Calculated properties

Calculations on S₂SeY₂ in P3̄m1, #164 with RPBE yield an electron band mass of 0.91 m_0.
Calculations on InN₂Y in P4/nmm, #129 with DFT-PBE yield an electron band mass of 0.29 m_0.
With PET-OMAD-S (machine-learned potential), we obtain for C₈Ta₃Ti₄V in C2/m, #12 (-2.4% uniaxial strain along [001]) a V/N of 10.0 Å3/atom.
With DFT (r2SCAN), we obtain for Co2FeSi in Fm-3m (remark: doubtful) a lowest q = 0 optical phonon frequency ν_opt (minus sign if imaginary) of 264.2 1/cm.
With EAM (force field), we obtain for Pd₄Pt in R3̄m, #166 (-1% uniaxial strain along [0001]) a V/N of 14.6 Å3/atom.
Calculations on ordered GaP₀.₂As₀.₈ in I4̄, #82 (+0.75% biaxial strain in the (001) plane) with GFN1-xTB (tight binding) yield a strain-induced change in total energy of 0.705 meV/atom and an average in-plane stress (σxx + σyy)/2 (tensile > 0) of 0.641 GPa.
Calculations on O₆PbSrTi₂ in P4mm, #99 (on the lattice of BaSrTi2O6) with PBE+U (remark: doubtful) yield an electron band mass of 0.83 m_0.
With revTPSS, we obtain for AlB₃Sb₄ in P4̄3m, #215 (+2.25% shear strain between [001] and [110]) a strain-induced change in total energy of 1.997 meV/atom and a tangential stress of 1.409 GPa.
Calculations on Br₂Ge₃I₄ in P3̄m1, #164 with DFT (LDA) yield an electron band mass of 0.44 m_0.
With DFT-PBEsol, we obtain for Ba₂O₆TiZr in Pmm2, #25 a lattice parameter a of 4.102 Å, a unit-cell edge length b of 8.110 Å, a unit-cell parameter c of 4.162 Å, a density of 6.114 g/cm³, an avg. NN distance rNN of 2.139 Å and a shortest Ti nearest-neighbour distance of 1.823 Å.
With MACE-MPA-0 (machine-learned potential), we obtain for ScSn2NbO6 in Amm2 a V/N of 14.8 Å3/atom.
Calculations on MoTaTiW in Cmm2, #35 with DFT-PBE yield a V/N of 16.5 Å3/atom.
With DFT-PBE, we obtain for AuFe₃Ni₈ in Pmmm, #47 (remark: doubtful: it includes the strain energy of another functional's geometry) a ΔEf of -0.02 eV/atom.
Calculations on GeS₃SeSn in P1, #1 (-1.5% uniaxial strain along [001], other dimensions held) with DFT-PBEsol yield a computed energy band gap of 1.67 eV.
Calculations on defect chalcopyrite zinc aluminum selenide (-3% uniaxial strain along [001]) with DFT (r2SCAN) yield a lowest q = 0 optical phonon frequency ν_opt (minus sign if imaginary) of 85.76 1/cm.
Calculations on CaSb₂Zn₂ in P3̄m1, #164 (at 1 GPa) with DFT-PBE yield a computed energy band gap of 0.00 eV. In the lab, CaSb2Zn2 (P-3m1) at ambient pressure shows a band gap of 0.26 eV (polycrystal, thermal gap from the Seebeck maximum).
With DFT-PBE, we obtain for AsBiHg₃ in Cmme, #67 a V/N of 28.9 Å3/atom.
Calculations on ordered Cd₀.₇₅Hg₀.₂₅Te in Pm, #6 (-1.5% uniaxial strain along [010]) with SevenNet-0 (machine-learned potential) yield a strain-induced change in total energy of 0.711 meV/atom and a stress along the uniaxial loading direction (positive for tension) of -0.413 GPa.
Calculations on AlAsGaP in R3m, #160 (+0.5% biaxial strain in the (11-20) plane) with HSE06@PBE yield a computed smallest valence-to-conduction band gap at the same k-point of 2.044 eV.
Calculations on CdMgS₄Zn₂ in P3m1, #156 (-0.75% biaxial strain in the (0001) plane) with DFT-PBEsol yield a computed smallest valence-to-conduction band gap at the same k-point of 1.606 eV.
Calculations on Cu₅Ni₂ in C2/m, #12 (-1% biaxial strain in the (001) plane) with PW91 yield a V/N of 11.4 Å3/atom.
With B3LYP, we obtain for AlBi₂FeO₆ in R3, #146 (+1.5% biaxial strain in the (0001) plane) a computed energy band gap of 3.22 eV.
Calculations on GaIn3As4 in Pmm2 with DFT-PBEsol yield a density of 5.540 g/cm³, an avg. NN distance rNN of 2.550 Å, a lattice parameter a of 4.226 Å, a unit-cell edge length b of 8.474 Å, a unit-cell parameter c of 5.975 Å and a mean bond length between the In site and its 4 nearest neighbours of 2.625 Å.
With MACE-MPA-0 (machine-learned potential), we obtain for ordered In₀.₅Ga₁.₅O₃ in R3, #146 a V/N of 10.7 Å3/atom.
Calculations on ordered In₀.₂₅Al₀.₇₅N in P3m1, #156 (at 8 GPa) with PBE+D4 yield a hole effective mass mh* harmonically averaged over directions of 0.737 m_0.
With WC, we obtain for CdPb₂Se₃ in P3̄m1, #164 (remark: doubtful) an electron band mass of 0.22 m_0.
Calculations on PbHg4Se5 in Imm2 with DFT (LDA) yield a ΔEf of -0.18 eV/atom.
With RPBE, we obtain for Cd₂FN in R3̄m, #166 a density of states N(E) averaged over approximately EF ± 0.2 eV of 0.126 states/eV per atom.
With PET-MAD-S 1.6 (machine-learned potential), we obtain for ordered In₀.₅Ga₀.₅Sb in F4̄3m, #216 a ΔEf of -0.21 eV/atom.
With PBE+D3(BJ), we obtain for Sb₈Te₉ in R3̄m, #166 (on the lattice of Bi8Te9) a computed energy band gap of 0.00 eV.
Calculations on a 2D slab of PtS₄Sn with BLYP yield a hole effective mass mh* harmonically averaged over directions of 0.541 m_0.
Calculations on HfN₂Si in P4/mmm, #123 with PET-OMat-S (machine-learned potential) yield a lowest q = 0 optical phonon frequency ν_opt (minus sign if imaginary) of -392.1 1/cm.